Calculated properties

* Al2Cd2Y (I4/mmm): DFT-r2SCAN ρ_calc 5.666 g/cm3, mean nearest-neighbour distance 2.799 angstrom, a-axis lattice constant 4.236 angstrom, c lattice constant 12.01 angstrom, average distance from the Cd site to its 5 nearest neighbors 2.691 angstrom
* Heusler MnNi2Sb (Fm-3m), +1% uniaxial strain along [001]: DFT-PBEsol ρ_calc 9.182 g/cm3, mean nearest-neighbour distance 2.585 angstrom, d_min(Sb–first shell) 2.585 angstrom, longest Sb–X distance (X = first-shell neighbor) 2.585 angstrom, average transverse strain -0.515 %
* pseudocubic Si3P4 (P-43m): DFT-r2SCAN ρ_calc 2.643 g/cm3, mean nearest-neighbour distance 2.271 angstrom, a-axis lattice constant 5.076 angstrom, average distance from the P site to its 3 nearest neighbors 2.271 angstrom; vs measured: Si3P4 (P-43m): a = 5.04 Å (nanostructure, powder X-ray diffraction)
* Pt3Au4 (Imm2): DFT-PBEsol ρ_calc 20.24 g/cm3, mean nearest-neighbour distance 2.794 angstrom, a-axis lattice constant 2.821 angstrom, b-axis lattice constant 4.018 angstrom, c lattice constant 19.88 angstrom, average distance from the Au site to its 12 nearest neighbors 2.842 angstrom
* Sn3Se2Te4 (P-6m2): r2SCAN+rVV10 ρ_calc 6.275 g/cm3, mean nearest-neighbour distance 2.909 angstrom, a-axis lattice constant 4.084 angstrom, c lattice constant 18.77 angstrom, average distance from the Sn site to its 6 nearest neighbors 3.002 angstrom
* ScBi4LaO9 (Cm): DFT-PBEsol ρ_calc 8.476 g/cm3, mean nearest-neighbour distance 2.249 angstrom, a-axis lattice constant 14.54 angstrom, b-axis lattice constant 3.570 angstrom, c lattice constant 8.896 angstrom, ∠(a, c) of the conventional cell 98.94 deg
* Cu2Cd3Ca2 (C2/m): DFT-r2SCAN ρ_calc 5.939 g/cm3, mean nearest-neighbour distance 2.777 angstrom, a-axis lattice constant 10.28 angstrom, b-axis lattice constant 4.364 angstrom, c lattice constant 7.448 angstrom, ∠(a, c) of the conventional cell 114.3 deg
* Ba4SiI4 (C2/m): DFT-PBEsol ρ_calc 4.323 g/cm3, mean nearest-neighbour distance 3.333 angstrom, a-axis lattice constant 16.64 angstrom, b-axis lattice constant 4.880 angstrom, c lattice constant 11.77 angstrom, ∠(a, c) of the conventional cell 119.2 deg
* MoMnFeGa (F-43m): DFT-PBEsol ρ_calc 9.439 g/cm3, mean nearest-neighbour distance 2.509 angstrom, a-axis lattice constant 5.794 angstrom, average distance from the Ga site to its 8 nearest neighbors 2.509 angstrom
* SnC2N2O2 (P-1): r2SCAN+rVV10 ρ_calc 3.236 g/cm3, mean nearest-neighbour distance 1.342 angstrom, a-axis lattice constant 4.110 angstrom, b-axis lattice constant 5.316 angstrom, c lattice constant 9.661 angstrom, d_avg (O site to first-shell neighbours) 1.207 angstrom
* NbScO4 (I41/a): DFT-r2SCAN ρ_calc 5.092 g/cm3, mean nearest-neighbour distance 1.932 angstrom, a-axis lattice constant 5.006 angstrom, c lattice constant 10.51 angstrom, minimum pair distance r_min around Nb sites 1.885 angstrom
* SbTeSe3 (P21/m), external pressure of 4.5 GPa: DFT-r2SCAN ρ_calc 6.285 g/cm3, mean nearest-neighbour distance 2.684 angstrom, d_min(Se–first shell) 2.607 angstrom, longest Se–X distance (X = first-shell neighbor) 3.451 angstrom, relative change in volume ΔV/V_0 -16.49 %
* PbGaMg4 (Imma): DFT-r2SCAN ρ_calc 4.247 g/cm3, mean nearest-neighbour distance 2.804 angstrom, a-axis lattice constant 9.394 angstrom, b-axis lattice constant 13.24 angstrom, c lattice constant 9.409 angstrom
* Al8Ga4AuPtY2 (I4/mmm): DFT-r2SCAN ρ_calc 6.021 g/cm3, mean nearest-neighbour distance 2.581 angstrom, a-axis lattice constant 5.941 angstrom, c lattice constant 16.64 angstrom, average distance from the Au site to its 8 nearest neighbors 2.582 angstrom
* Ta2GaAlO8 (Cm): DFT-r2SCAN ρ_calc 6.680 g/cm3, mean nearest-neighbour distance 1.880 angstrom, a-axis lattice constant 12.32 angstrom, b-axis lattice constant 3.801 angstrom, c lattice constant 6.539 angstrom, ∠(a, c) of the conventional cell 107.7 deg
* SiS2 (P63/mmc): r2SCAN+D3(BJ) ρ_calc 2.835 g/cm3, mean nearest-neighbour distance 2.352 angstrom, a-axis lattice constant 3.215 angstrom, c lattice constant 12.06 angstrom, minimum pair distance r_min around Si sites 2.352 angstrom; vs measured: SiS2 (Ibam): density = 2020 kg/m³ (298 K)
* CuZn2La2 (C2/m): DFT-r2SCAN ρ_calc 6.765 g/cm3, mean nearest-neighbour distance 2.732 angstrom, a-axis lattice constant 10.13 angstrom, b-axis lattice constant 4.649 angstrom, c lattice constant 11.02 angstrom, ∠(a, c) of the conventional cell 116.7 deg
* Zr3MgAs (Pm-3m): DFT-r2SCAN ρ_calc 4.873 g/cm3, mean nearest-neighbour distance 2.722 angstrom, a-axis lattice constant 5.028 angstrom, average distance from the As site to its 6 nearest neighbors 2.514 angstrom
* WGe2 (P6222): DFT-r2SCAN ρ_calc 12.09 g/cm3, mean nearest-neighbour distance 2.649 angstrom, a-axis lattice constant 4.809 angstrom, c lattice constant 6.772 angstrom, average distance from the W site to its 10 nearest neighbors 2.726 angstrom; vs measured: WGe2 (MoSi2 type, I4/mmm): density = 12.1 g/cm³ (X-ray density, Ge-rich limit of homogeneity range, X-ray powder diffraction)
* ReFeRhGe (F-43m): DFT-PBEsol ρ_calc 12.94 g/cm3, mean nearest-neighbour distance 2.591 angstrom, a-axis lattice constant 5.984 angstrom, average distance from the Re site to its 8 nearest neighbors 2.591 angstrom
* SnIr2U2 (P4/mbm): DFT-PBEsol ρ_calc 16.22 g/cm3, mean nearest-neighbour distance 2.782 angstrom, a-axis lattice constant 7.580 angstrom, c lattice constant 3.490 angstrom, average distance from the Ir site to its 9 nearest neighbors 2.872 angstrom
* CrZr5N6 (C2/m): DFT-r2SCAN (remark: not the ground state) ρ_calc 7.059 g/cm3, mean nearest-neighbour distance 2.208 angstrom, a-axis lattice constant 5.551 angstrom, b-axis lattice constant 9.624 angstrom, c lattice constant 5.539 angstrom, ∠(a, c) of the conventional cell 109.7 deg
* Ba2Sc2O5 (P21/c): DFT-r2SCAN ρ_calc 3.740 g/cm3, mean nearest-neighbour distance 2.103 angstrom, a-axis lattice constant 9.055 angstrom, b-axis lattice constant 7.269 angstrom, c lattice constant 6.246 angstrom, ∠(a, c) of the conventional cell 106.2 deg
* Li2TaBiSe6 (R-3): DFT-PBEsol ρ_calc 6.367 g/cm3, mean nearest-neighbour distance 2.578 angstrom, a-axis lattice constant 6.843 angstrom, average distance from the Li site to its 6 nearest neighbors 2.644 angstrom